We ran HSE06 on FrCs3Cl4 [Cmmm] and found that its calculated VBM–CBM gap is 5.89 eV.
We ran DD-r2SCANH on SrZrO2Se [P4mm] and found that its calculated VBM–CBM gap is 3.92 eV.
When ZrSe2 (P-3m1) is measured, the band gap is 1.18 eV. When ZrSe2 (zirconium diselenide) [R-3m] is calculated with vdW-DF-cx, the calculated VBM–CBM gap is 0.27 eV.
Experiment gives SnO2 (P42/mnm) a band gap of 3.6 eV (bulk). We ran PBEsol+D3(BJ)-ATM+SOC on rutile SnO2 [P42/mnm] and found that its calculated VBM–CBM gap is 1.05 eV.
We ran HISS on HgGaAlS3Se [P1] (-3% biaxial strain in the (010) plane) and found that its calculated VBM–CBM gap is 2.94 eV.
In experiments on MgSiN2 (Pna21), the band gap is 5.6 eV (wurtzite-type superstructure, orthorhombic, powder, X-ray absorption and emission spectroscopy). We ran r2SCAN+D3(BJ) on orthorhombic MgSiN2 [Pna21] and found that its calculated VBM–CBM gap is 4.76 eV.
When HgZn4S4Te [R3m] is calculated with TASK, the calculated VBM–CBM gap is 1.03 eV.
We ran HSE06 on Sc6SbAs3Se2 [C2] and found that its calculated VBM–CBM gap is 0.00 eV.
We ran HSE06 on CaCoSn [P4/nmm] and found that its calculated VBM–CBM gap is 0.00 eV.
We ran LDA on PtS6F2 [C2/m] (in the unit cell of NiS6F2) and found that its calculated VBM–CBM gap is 1.19 eV.
When PtPb2 [Fm-3m] is calculated with WC, the calculated VBM–CBM gap is 0.00 eV.
When CsRb3Tl2Ag2Te4 [Pm] (in the unit cell of CsRb3Tl2In2Te4) is calculated with HSE06, the calculated VBM–CBM gap is 1.80 eV.
We ran HSE06 on Mg4ZnTe5 [I-4m2] and found that its calculated VBM–CBM gap is 2.85 eV.
We ran r²SCAN on AgIn3As2Te2 [P-4m2] and found that its calculated VBM–CBM gap is 0.00 eV.
We ran PBEsol+DMFT on CdNiC2O6 [R-3] (+2% biaxial strain in the (0001) plane) and found that its calculated VBM–CBM gap is 5.07 eV.
When ScTiAg [P4/nmm] is calculated with HSE06, the calculated VBM–CBM gap is 0.00 eV.